Benchmark for UCo2 (Fd-3m)

### Volume
| source | value | notes |
|---|---|---|
| SevenNet-0 (machine-learned potential) | 13.79 Å³/atom | calculated |
| SevenNet-l3i5 (machine-learned potential) | 13.81 Å³/atom | calculated |
| MACE-MPA-0 (machine-learned potential) | 13.87 Å³/atom | calculated |
| PBEsol | 13.18 Å³/atom | calculated |
| r2SCAN | 13.59 Å³/atom | calculated |
| optB86b-vdW | 13.48 Å³/atom | calculated |
| experiment | 14.16 Å³/atom | diffraction |

### Density
| source | value | notes |
|---|---|---|
| PBEsol | 14.94 g/cm³ | calculated |
| r2SCAN | 14.5 g/cm³ | calculated |
| experiment | 13.83 g/cm³ | C15 |

### Lattice constant a
| source | value | notes |
|---|---|---|
| PBEsol | 6.815 Å | calculated |
| experiment | 6.992 Å | C15, X-ray diffraction |
| experiment | 6.99 Å | - |
| experiment | 6.992 Å | experimental value quoted from earlier work |
| experiment | 7.005 Å | cubic Laves phase (MgCu2 type) |

### Band gap
| source | value | notes |
|---|---|---|
| optB86b-vdW | 0.00 eV | calculated |
| LDA | 0.00 eV | calculated |
| optPBE-vdW | 0.00 eV | calculated |
| OFR2 | 0.00 eV | calculated |
| PBEsol | 0.00 eV | calculated |
| r2SCAN | 0.00 eV | calculated |
| PBEsol+SOC | 0.00 eV | calculated |
| experiment | 0 eV | a metal, no gap |

### Bulk modulus
| source | value | notes |
|---|---|---|
| PBEsol | 222 GPa | calculated |
| experiment | 157.5 GPa | - |